Calculated properties

Calculations on Fe4C [Pm-3m] (on the lattice of V4C) with LAK yield a net spin moment of 2.41 μ_B/atom.

With PBEsol, we obtain for Cd3In [Pm-3m] a C44 of 1.53 GPa and a Voigt-Reuss-Hill Poisson ratio ν_VRH of 0.447.

Calculations on Ni6Ca2P5 [I4/mmm] (+1.5% uniaxial strain along [001]) with MACE-MPA-0 (machine-learned potential) yield a strain energy of 1.303 meV atom⁻¹ and a uniaxial stress σ (positive in tension) of 1.952 GPa.

Calculations on WMoSe4 [Pmma] (+0.5% biaxial strain in the (001) plane) with PBE+D3(BJ) yield a strain energy of 0.409 meV atom⁻¹ and a mean in-plane stress σ∥ (positive = tensile) of 0.654 GPa.

Calculations on Nb2MgPb3O9 [P-3m1] with revPBE yield a ΔEf of -1.97 eV per atom.

With PET-OMat-S (machine-learned potential), we obtain for PbLaAl2O6 [R32] an atomic volume of 11.2 Å^3/atom.

Calculations on VTa2ZrN4 [Cmmm] (at 3 GPa) with PW91 (remark: doubtful) yield an atomic volume of 10.6 Å^3/atom.

Calculations on MoW2Nb [Pm] (at 6 GPa) with PBEsol yield a calculated bandgap of 0.00 eV.

With AM05, we obtain for AgMo [Cmmm] a density of electronic states g(E) within roughly 0.2 eV on either side of the Fermi level of 0.679 states/eV per atom and a mean Fermi velocity ⟨vF⟩ of 5.753 10⁵ m/s.

With HSE06, we obtain for Sr2ZrPbO6 [P4/mmm] a calculated lowest direct bandgap of 2.364 eV.

With rev-vdW-DF2, we obtain for ZrCoH3 [Cmcm] (spins ferromagnetic) a lattice parameter a of 3.521 Å, a b of 10.35 Å, a unit-cell edge length c of 4.270 Å, a crystallographic density Dx of 6.535 g cm⁻³ and a mean nearest-neighbour distance of 1.742 Å. As measured, ZrCoH3 (Cmcm) has a = 3.527, b = 10.463, c = 4.343 Å (powder, 298 K, diffraction, on the paper's own axes) and a density of 6.5 g/cm³.

Calculations on SnAuCuPd [Pmm2] (-1.2% biaxial strain in the (100) plane) with r2SCAN yield an atomic volume of 16.2 Å^3/atom.